compound; space group; case; theory; remark; ω_max(Γ) [1/cm]; experimental value
BaSrAl2Ga2O8; P-3; +1% biaxial strain in the (0001) plane, other dimensions held; PBEsol; without LO-TO splitting; 888; -
MnP-type NiSi; Pnma; +1% uniaxial strain along [100]; PBEsol; without LO-TO splitting; 413; NiSi (Pnma): highest zone-centre phonon = 398 cm⁻¹ (film, Raman scattering at room temperature)
monoclinic Ge3 Pb1 Se2 Te2; #8; -; r²SCAN; without LO-TO splitting; 188; -
hexagonal Au1 La1 Sn1; #186; (0001)-plane biaxial strain: -1%; PET-OMat-S (machine-learned potential); without LO-TO splitting; 152; -
trigonal As2 In6 N3 P1; #157; -; PET-MAD-S 1.6 (machine-learned potential); without LO-TO splitting; 508; -
cubic Al2 Au1 Pt1; #225; -; PET-OMAD-S (machine-learned potential); without LO-TO splitting; 264; -
monoclinic Ga5 In1 Se3 Te3; #8; -; PET-OMAD-S+D3(BJ) (machine-learned potential); without LO-TO splitting; 288; -
triclinic Ge2 Pb1 Si8 Sn1; #1; (010)-plane biaxial strain: +1.2%; r²SCAN; without LO-TO splitting; 490; -